{"compound": "SrSnO3", "space_group": "R-3, #148", "method": "HSE", "lattice thermal conductivity along the a axis at room temperature from the Boltzmann transport equation with HSE06 [W/mK]": 8.23, "κ_L along b at room temperature (BTE, HSE06) [W/mK]": 8.23, "lattice part of the thermal conductivity parallel to c at room temperature (Boltzmann transport theory, HSE06 hybrid DFT) [W/mK]": 6.08, "MFP below which phonons contribute 50% of κ_lat at room temperature (HSE06, BTE) [nm]": 65.7, "direction-averaged LTC in the isotopically pure limit at room temperature (phonon BTE at the HSE06 level) [W/mK]": 7.56, "4ph share of the total scattering rate of heat-carrying phonons at room temperature (HSE06 phonon BTE) [%]": 3.9, "observed": "SrSnO3 (Pnma): thermal conductivity 4.5 W/(m K) (polycrystal, 295 K)"}
{"compound": "YAuIn", "space_group": "P-62m, #189", "method": "r²SCAN", "E_f [eV per atom]": -0.87}
{"compound": "chalcopyrite CdSiAs2", "space_group": "I-42d, #122", "method": "AMSET without the carriers' screening of phonons (r2SCAN's bands fitted to HSE06's, with spin-orbit coupling)", "Seebeck coefficient calculated with AMSET at 900 K and an electron concentration of 10¹⁹ cm⁻³ [uV/K]": -374, "intrinsic electron–polar-phonon scattering rate at 900 K [per ps]": 53.9, "relative contribution of polar optical phonons to electron scattering in the pure crystal at 900 K [%]": 86, "electrical conductivity at an electron concentration of 10¹⁹ cm⁻³ and 900 K (AMSET) [S/cm]": 108}
{"compound": "CuBr2", "space_group": "C2/m, #12", "method": "r2SCAN+rVV10", "average volume per atom [Å³ per atom]": 25.1, "observed": "volume 25.58 Å³/atom (293 K, diffraction)"}
{"compound": "TiW2Re", "space_group": "F-43m, #216", "method": "r²SCAN", "calculated density [g cm⁻³]": 16.20, "E_hull (compound itself excluded from the hull) [meV atom⁻¹]": 36, "cohesion energy [eV per atom]": 7.28, "electronic DOS g(E_F) [per eV per atom]": 0.43}
{"compound": "Li2CaSiO4", "space_group": "I-42m, #121", "method": "DD-r2SCANH", "computed energy gap [eV]": 9.26}
{"compound": "MgFeCrO4", "space_group": "P4_122, #91", "method": "r2SCAN+U", "max. atomic moment [μB]": 3.79, "magnetization [T]": 0.32, "energy gain of the FM state over the most stable alternative spin configuration [meV per magnetic atom]": -122}
{"compound": "CaMn2As2", "space_group": "P-3m1, #164", "system": "start: HSE06", "method": "G₀W₀@HSE06", "QP energy gap E_g from HSE06-based G0W0 [eV]": 1.30, "minimum spin-conserving direct band gap (HSE06+G0W0) [eV]": 2.27, "CBM exchange splitting (G0W0, HSE06 starting point) [eV]": 0.00, "energy separation between spin-up and spin-down valence band maxima from one-shot GW on HSE06 [eV]": 0.00}
{"compound": "CsNdO2(0001) surface", "space_group": "P6_3/mmc, #194", "method": "r²SCAN", "remark": "4f levels left out", "valence band maximum below the vacuum level [eV]": 2.21}
{"compound": "BiPtTe", "space_group": "P2_13, #198", "method": "r²SCAN", "B_0 [GPa]": 95}
{"compound": "HgZn3Se4", "space_group": "Pmn21", "method": "HSEsol", "remark": "without LO-TO splitting", "highest Γ-point phonon frequency [cm⁻¹]": 228}
{"compound": "MgAg2Sn(311) surface", "space_group": "Fm-3m, #225", "method": "r²SCAN", "remark": "perhaps lowered by a distortion", "surface formation energy [J/m²]": 0.48}